formula; symmetry; case; theory; remark; calculated band-gap energy [eV]; experimental value
AlB2-type HfB2; P6/mmm; +1% uniaxial strain along [1-100]; DFT (r2SCAN); -; 0.0; unstrained HfB2 (P6/mmm): band gap 0 eV (a metal, no gap)
YSO; Cmce, no. 64; -; DFT (r2SCAN); -; 1.5; -
InGaTe2; P3m1, no. 156; -; hybrid DFT (HSE06); -; 1.0; -
Rb2TiF4Cl2; C2/m, no. 12; -; PBE0; -; 5.8; -
Be2ZnSe3; Cc, no. 9; -; hybrid DFT (HSE06); -; 3.5; -
Ga2Al2N3P; Cm, no. 8; -; HSE03+SOC; -; 0.4; -
Ba2CdO3; P-3m1, no. 164; -; EV93; -; 2.3; -
hafnon (hafnium silicate); -; -; TASK; -; 6.8; HfSiO4 (amorphous): band gap 6.0 eV
calcium orthostannate; Pbam, no. 55; +3% isotropic strain within the (001) plane; AM05; -; 2.5; unstrained Ca2SnO4 (Pbam): band gap 5.05 eV
BaZnO2; Cmcm; +3% biaxial strain in the (010) plane; hybrid DFT (HSE06); -; 3.7; -
InGaScAsS3; Cm, no. 8; -; hybrid DFT (HSE06); -; 1.5; -
aluminum monotelluride; R-3m, no. 166; -0.75% isotropic strain within the (0001) plane; evGW0@r2SCAN; -; 1.8; -
zinc germanate; I-42d, no. 122; lattice parameters set to Zn2SiO4 values; DFT-PBEsol; -; 2.1; unstrained Zn2GeO4 (R-3): band gap 4.68 eV
AgSnGaF6; P312; at 5 GPa; hybrid DFT (HSE06); -; 3.9; -
CsK2BiO4; I-42m; at 5 GPa; DD-RSH-CAM; -; 5.6; -
MgLu2O4; Cmce, no. 64; -; hybrid DFT (HSE06); -; 5.4; -
TiSi3C4; P3m1, no. 156; -; M08-HX; -; 3.8; -
Fr2ZnF5; P4/mmm, no. 123; [110] axis strained uniaxially by +1%; hybrid DFT (HSE06); -; 0.0; -
InGa2AlAs4; Pmm2, no. 25; +1.6% isotropic strain within the (001) plane; r2SCANh; -; 1.3; -
MgHg3S2SeTe; Cm, no. 8; -; DFT (r2SCAN); doubtful: the gap is so narrow that the bands may be crossed or inverted; 0.1; -
InBP2; Pmc2_1, no. 26; -; hybrid DFT (HSE06); -; 0.7; -
CaRuNiGa2; I-4m2, no. 119; -; HSEsol; -; 0.0; -
indium monosulfide; Pnnm, no. 58; ε_biax = +1% in the (100) plane, all other strains zero; hybrid DFT (HSE06); -; 2.2; unstrained InS (orthorhombic, Pnnm): band gap 2.11 eV (single crystal, 10 K, optical absorption)
Ba3SrPb2S8; C2; -; HISS; -; 3.2; -